Calculated properties

With HSE06+D3, we obtain for pseudocubic CdIn2Se4 a volume per atom of 27.6 Å³/atom.
With r2SCAN, we obtain for LaTh2Ni2 (Cmmm) (spin-restricted) a volume per atom of 25.0 Å³/atom.
With r2SCAN, we obtain for Mg2PtH2 (I4/mmm) a volume per atom of 12.3 Å³/atom.
Calculations on CaRuBeH6 (P3m1) with r2SCAN yield a volume per atom of 10.5 Å³/atom.
With HSE06, we obtain for BiAlTeO6 (P6322) a volume per atom of 12.4 Å³/atom.
With r2SCAN+rVV10, we obtain for TlSrCuI4 (Pnma) a volume per atom of 37.1 Å³/atom.
Experimentally, Pd3Pb (Pm-3m) has a volume of 16.16 Å³/atom (diffraction). With r2SCAN, we obtain for Pd3Pb (Pm-3m) a volume per atom of 16.9 Å³/atom.
Calculations on La2CdTl (Fm-3m) with r2SCAN yield a volume per atom of 31.0 Å³/atom.
Calculations on Mg4Al3Ge4 (C2/m) with PBEsol yield a volume per atom of 18.7 Å³/atom.
Calculations on PtHgCd2 (P4/mmm) with r2SCAN yield a volume per atom of 19.6 Å³/atom.
With r2SCAN, we obtain for KScO2 (P63/mmc) a volume per atom of 13.6 Å³/atom.
With r2SCAN, we obtain for Sc2ZrTe3 (P63/mmc) a volume per atom of 25.4 Å³/atom.
With r2SCAN, we obtain for NaTaSeS (P3m1) a volume per atom of 19.0 Å³/atom.
With r2SCAN, we obtain for AgGaSiSe4 (P2221) a volume per atom of 25.6 Å³/atom.
With r2SCAN, we obtain for K2Pd3IrTe4 (P-4m2) a volume per atom of 26.2 Å³/atom.
Calculations on Li4Ta2O5 (Pmma) with r2SCAN+rVV10 yield a volume per atom of 10.2 Å³/atom.
With r2SCAN, we obtain for BaPoF6 (R-3) a volume per atom of 15.4 Å³/atom.
With r2SCAN, we obtain for Pd6Si2P (P-62m) a volume per atom of 14.1 Å³/atom.
Calculations on Ba3Zr2O7 (I4/mmm) with r2SCAN yield a volume per atom of 16.1 Å³/atom.
Calculations on MoSi (P4/nmm) with r2SCAN yield a volume per atom of 13.9 Å³/atom.
Calculations on Y5PdTe4 (Cmcm) with r2SCAN yield a volume per atom of 28.0 Å³/atom.
With r2SCAN+rVV10, we obtain for Li4(CN2)S (P4/mmm) a volume per atom of 13.1 Å³/atom.
Calculations on ThIrSi (P4/nmm) with r2SCAN yield a volume per atom of 20.3 Å³/atom.
Calculations on NaLuCl4 (I-42m) with r2SCAN+rVV10 yield a volume per atom of 27.1 Å³/atom.